First-principles data

We ran DFT (r2SCAN) on MgGeO3 (R3c, #161) and found that its volume is 9.4 Å³/atom. In the lab, MgGeO3 (C2/c) shows a volume of 10.88 Å³/atom (293 K, diffraction).

When Rb2PbAc6SnTe6 (Fm-3m, #225) is calculated with hybrid DFT (HSE06), the calculated band gap is 0.00 eV.

When NbO (Pm-3m, #221) is calculated with DFT (r2SCAN), the density is 7.23 g/cm³, the energy above competing phases is -51 meV/atom, the cohesive energy is 6.85 eV/atom and the states at Fermi level is 0.35 per eV per atom. Experiment gives it a density of 7.27 g/cm³ (NaCl-related) and a cohesive energy of 7.3 eV per atom (heat of atomization of crystalline solid).

We ran r2SCAN+rVV10 on Ti3Cu3Sb4 (R-3m, #166) and found that its formation energy is -0.30 eV/atom.

When Y4Si7 (C2, #5) (NM calculation) is calculated with DFT (r2SCAN), the density is 4.23 g/cm³, the cohesive energy is 5.17 eV/atom and the states at Fermi level is 0.223 per eV per atom.

When Ca4SnBi4 (Cmce, #64) is calculated with DFT (r2SCAN), the net magnetic moment is 0.00 μB/atom.

When MoPd15Be16 (Fm-3m, #225) is calculated with DFT (PBEsol), the formation energy is -0.56 eV/atom.

When the (001) surface of Ti2P (Pnma) is calculated with DFT (r2SCAN), the work function is 3.94 eV.